First-principles data

| Compound | Space group | System | Functional | Remark | Volume per atom [A^3/atom] | experimental value |
|---|---|---|---|---|---|---|
| Al2HfF8 | C2/m | -1% biaxial strain in the (010) plane | GGA-PBEsol | - | 13.4 | - |
| LaRuIrAsP | C2221 | - | r2SCAN+SOC | - | 18.7 | - |
| C20H17N3O3 | P1 | at 1.5 GPa | rVV10 | - | 8.8 | C20H17N3O3 (P1) at ambient pressure: volume 10.45 Å³/atom (293 K, diffraction) |
| Cd2Pb4Se5Te | P-3m1 | - | HSE | - | 28.0 | - |
| Al2La2Ge | Cmcm | - | MACE-MPA-0 (machine-learned potential) | - | 25.5 | - |
| Cu3Au2Y3 | P-62m | - | SG4 | - | 19.9 | - |
| MgPd4Cu4 | I4/mmm | - | r²SCAN | - | 13.6 | - |
| Pd2IrGe4 | P-1 | +1% uniaxial strain along [001] | PET-MAD-S 1.6 (machine-learned potential) | - | 17.0 | - |
| Ni2Ga2Se5 | P-3m1 | - | rVV10 | - | 21.7 | - |
| CoNiSi | P63/mmc | - | SevenNet-l3i5 (machine-learned potential) | - | 10.9 | - |
| rorisite (CaFCl) | P4/nmm | -2.4% biaxial strain in the (001) plane | r²SCAN | - | 17.1 | unstrained CaFCl (P4/nmm): volume 17.23 Å³/atom (diffraction) |
| VMoB3 | C2/m | - | MACE-MPA-0 (machine-learned potential) | - | 8.9 | - |
| AuC6F5 | Cmcm | - | rev-vdW-DF2 | - | 13.1 | - |
| ZnCd3SeTe3 | Amm2 | - | GGA-PBEsol | - | 31.1 | - |
| BaTiPb2O6 | P4mm | - | r²SCAN | - | 14.7 | - |
| BiNi2GaO6 | R3 | -1.2% biaxial strain in the (11-20) plane | r²SCAN | - | 10.5 | - |
| BaMg2Ag3 | P4/mmm | - | HSE | - | 23.3 | - |
| MnSr3O | Pm-3m | - | r²SCAN | - | 28.7 | - |
| Pb3AsClBr2 | P4/mmm | - | GGA-PBEsol | - | 31.5 | - |
| Al4Ru5Nb | P4/mmm | - | GGA-PBEsol | - | 13.7 | - |
| Pt3AgCa2 | R-3m | - | MACE-MPA-0 (machine-learned potential) | - | 19.7 | - |
| Pb3Sn3S2Te4 | Pm | -0.5% uniaxial strain along [100] | r²SCAN | - | 31.5 | - |
| Pb3CdS4 | R-3m | - | GGA-PBEsol | - | 24.1 | - |
| S8O | Pca21 | at 8 GPa | MACE-MPA-0+D3(BJ) (machine-learned potential) | - | 18.1 | S8O (Pca21) at ambient pressure: volume 23.66 Å³/atom (diffraction) |
| Pt2Sn3Se10 | P-3m1 | -2% biaxial strain in the (0001) plane | rev-vdW-DF2 | - | 23.5 | - |
| FeLa | Cmcm | - | GGA-PBEsol | doubtful: it relaxed to a cell whose proportions differ from the given one's by over 8% | 22.1 | - |
| Sn6Ru5Co | C2/m | - | GGA-PBEsol | - | 18.9 | - |
| Al3Ga5Sb8 | Amm2 | - | r²SCAN | - | 29.1 | - |
| ilmenite-type zinc metatitanate | R-3 | +3% biaxial strain in the (0001) plane | r²SCAN | - | 10.7 | - |
| Pb4SnS2Te3 | I4mm | +1.6% biaxial strain in the (001) plane | GGA-PBEsol | - | 30.9 | - |
| C26H8F4N4S2 | P21/c | - | rVV10 | - | 11.4 | volume 12.05 Å³/atom (298 K, diffraction) |
| CoBaC2O6 | R-3m | no spin | GGA-PBEsol | - | 11.4 | - |